formula & symmetry & case & functional & remark & computed band gap [eV] & experiment \\
\hline
cubic perovskite PbSnO$_3$ & No. 221 & - & HSE06@PBE & - & 3.1 & PbSnO3 (Fd-3m): band gap 2.8 eV (powder, UV-vis diffuse reflectance) \\
Se & P3121 & - & PBEsol & - & 0.4 & band gap 1.8 eV (hexagonal selenium, quoted experimental value) \\
GaBP$_2$ & No. 160 & +2% biaxial strain in the (0001) plane, other dimensions held & PBE & - & 0.7 & - \\
ScGaN2 & P-3m1 & on the lattice of ScInN2 & HSE06 & - & 1.5 & - \\
CSi2N4 & P21/m & -1% uniaxial strain along [010] & r2SCAN & - & 2.6 & - \\
GaAlAs2 & P3m1 & - & GW (G0W0@PBEsol) & - & 1.7 & - \\
AgAuF$_4$ & No. 140 & +1% biaxial strain in the (001) plane & PBEsol & - & 0.7 & - \\
Ga$_2$TeSe & No. 164 & +1.5% uniaxial strain along [1-100] & PBE0 & - & 1.7 & GaTe0.5Se0.5 (alloy, monoclinic, C2/m): band gap 1.8 eV (nanostructure, photoluminescence) \\
WSeTe & - & sheet, -0.5% biaxial strain in its plane & LDA & - & 1.4 & - \\
Ge$_4$SSe$_3$ & No. 6 & at 8 GPa & PBE & - & 0.0 & GeS0.25Se0.75 (alloy, Pnma): band gap 1.27 eV (nanostructure, diffuse reflectance) \\
RbPb$_2$PBr$_2$ & No. 187 & -2% biaxial strain in the (0001) plane & GW (G0W0@PBE) & - & 0.7 & - \\
paraguanajuatite (Bi$_2$Se$_3$) & - & +2% biaxial strain in the (0001) plane & r2SCAN+rVV10 & - & 0.3 & unstrained Bi2Se3 (quintuple-layer structure, R-3m): band gap 0.3 eV (ARPES) \\
m-HfO$_2$ & - & +2.4% uniaxial strain along [010] & HSE06+D3(BJ) & - & 5.6 & unstrained HfO2 (monoclinic, P21/c): band gap 5.8 eV \\
Al3PAs2 & Cmc21 & - & PBEsol+D3 & - & 1.7 & - \\
InGa$_3$Te$_2$Se$_2$ & No. 156 & - & r2SCAN+D4 & - & 0.7 & - \\
Pb$_2$LaNbO$_6$ & No. 25 & - & HSE06@PBE & - & 2.9 & - \\
tetragonal BiOCl & P4/nmm & at 4 GPa & GW (G0W0@PBEsol) & - & 3.7 & BiOCl (P4/nmm) at ambient pressure: band gap 3.46 eV (298 K, indirect, optical absorption) \\
high quartz (SiO$_2$) & - & +2.4% biaxial strain in the (10-10) plane & HSE06@PBE & - & 7.2 & unstrained SiO2 (amorphous): band gap 8.9 eV (approximate) \\
GeSi2C3 & I-4m2 & on the lattice of PbSi2C3 & PBEsol & - & 1.3 & - \\
Ba$_2$BiTaO$_6$ & No. 12 & +0.5% biaxial strain in the (001) plane & PBE0@PBE & - & 4.3 & Ba2BiTaO6 (R-3): band gap 3.2 eV (film, 40 nm, optical absorption) \\
Sc$_4$AlN$_5$ & No. 166 & +1.2% biaxial strain in the (0001) plane & PBEsol & doubtful: the gap is so narrow that the bands may be crossed or inverted & 0.1 & - \\
half-Heusler ScNiBi & No. 216 & - & HSE06 & - & 0.2 & - \\
TiWTe$_8$ & No. 89 & - & HSE06 & - & 0.0 & - \\
β-Ge3N4 & P63/m & +1% uniaxial strain along [0001] & BLYP+D3 & - & 1.8 & - \\
Sn$_3$S$_2$Se$_4$ & No. 12 & +0.5% biaxial strain in the (100) plane & PBE0@PBE & - & 1.9 & - \\
InTe & No. 187 & -0.75% biaxial strain in the (0001) plane & PBE0 & - & 1.6 & unstrained InTe (tetragonal TlSe-type, I4/mcm): band gap 0.4 eV (77 K, scanning tunnelling spectroscopy) \\
SnSSe & - & 2D sheet & HSE06 & - & 1.7 & - \\
LiGaS$_2$ & No. 166 & - & PBEsol & - & 1.2 & LiGaS2 (Pna21): band gap 4.15 eV \\
WHfSe$_4$ & No. 31 & - & PBEsol+SOC & - & 0.0 & - \\
Na$_2$I$_3$ & No. 167 & at 8 GPa & AM05 & - & 0.0 & - \\
β-MnO$_2$ & No. 136 & -1.5% biaxial strain in the (100) plane & PBEsol & - & 0.0 & unstrained MnO2 (pyrolusite, P42/mnm): band gap 0.25 eV \\
Hf$_2$TaC$_3$ & No. 12 & - & LDA & - & 0.0 & - \\